{"formula": "calcium gallium aluminum oxide (Ca2GaAlO5)", "sg": "Ima2", "case": "(010) facet", "xc": "DFT-r2SCAN", "valence band maximum below the vacuum level [eV]": 6.25}
{"formula": "Ba2HfTa2O6(BO3)2", "sg": "R-3", "xc": "r2SCANh, of the electrons alone, at long wavelengths", "birefringence": 0.186, "refractive index": 1.842}
{"formula": "Y4GeSi3O14", "sg": "Pm", "xc": "DFT-r2SCAN", "modulus of rigidity [GPa]": 60, "E [GPa]": 153}
{"formula": "copper beryllium aluminum oxide (CuBeAlO3)", "sg": "R3m", "xc": "DFT-r2SCAN", "magnetic moment per atom [μ_B/atom]": 0.00}
{"formula": "silver manganese indium selenide (AgMn2InSe4)", "sg": "I-4", "xc": "r2SCAN+rVV10", "modulus of rigidity [GPa]": 13, "E [GPa]": 37}
{"formula": "Mn2Fe3Ni3 intermetallic", "sg": "R-3m", "xc": "DFT-r2SCAN", "mass density [g/cm³]": 7.84, "formation energy with respect to competing phases [meV/atom]": 57, "atomisation energy per atom [eV per atom]": 4.42, "N(EF) [per eV per atom]": 0.77}
{"formula": "thallium aluminum fluoride (TlAlF6)", "sg": "Fm-3m", "xc": "DFT-r2SCAN", "formation energy per atom [eV per atom]": -2.88}
{"formula": "germanium disulphide", "sg": "P-3m1", "xc": "HSE06+D3", "formation energy per atom [eV per atom]": -0.30, "experiment": "GeS2 (phase not stated): formation enthalpy = -125.4 kJ/mol (298 K)"}
{"formula": "anti-La2O3-type Mg3Sb2", "case": "temperature: 900, bands: hse06, carriers: holes, doping: 19", "xc": "strained cells' stresses (r2SCAN)", "longitudinal elastic constant supplied to AMSET [GPa]": 72}
{"formula": "ScTaN2", "sg": "P63/mmc", "xc": "G0W0@r2SCAN", "inelastic lifetime τ of 2 eV electrons in the G0W0 approximation [fs]": 14.0, "electron λ_inel (2 eV, G₀W₀) [nm]": 5.6, "electron λ_inel (5 eV, G₀W₀) [nm]": 1.1, "G0W0 hole lifetime at 2 eV [fs]": 17.6, "inelastic mean free path (IMFP) of 2 eV holes from G₀W₀ [nm]": 7.9}
{"formula": "ScZr5Ni3 intermetallic", "sg": "Fmmm", "xc": "DFT-r2SCAN", "formation energy per atom [eV per atom]": -0.29}
{"formula": "Ba3Bi2TeO9", "sg": "P-3c1", "xc": "DFT-r2SCAN", "volume per atom [Å³ per atom]": 16.5, "experiment": "volume = 16.41 Å³/atom (diffraction)"}
{"formula": "copper magnesium oxide (CuMg5O6)", "sg": "C2/m", "xc": "Boltzmann equation in the hybrid HSE06", "mean relative phonon linewidth at 300 K (HSE06) [%]": 1.4}
{"formula": "β-trilithium nitride", "sg": "P63/mmc", "case": "temperature: 600, bands: hse06, doping: 21", "xc": "Boltzmann transport with scattering in proportion to the density of states (r2SCAN's bands fitted to HSE06's, with spin-orbit coupling)", "Seebeck coefficient at 600 K and a hole concentration of 10²¹ cm⁻³ with a scattering rate proportional to the density of states [μV/K]": 111}
{"formula": "ScMo6As2Se6", "sg": "R-3", "xc": "DFT-r2SCAN", "mass density [g/cm³]": 6.90, "formation energy with respect to competing phases [meV/atom]": 170, "N(EF) [per eV per atom]": 0.44}
{"formula": "hafnium tungsten boride (HfWB4)", "sg": "Pbam", "case": "non-spin-polarized", "xc": "DFT-r2SCAN", "formation energy per atom [eV per atom]": -0.53}